Eu3InO (Pm-3m): calculated and measured properties

Lattice constant a: measured: 5.128 Å (single crystal, single-crystal X-ray diffraction) | calculated: PBE 5.033 Å; PBEsol 4.933 Å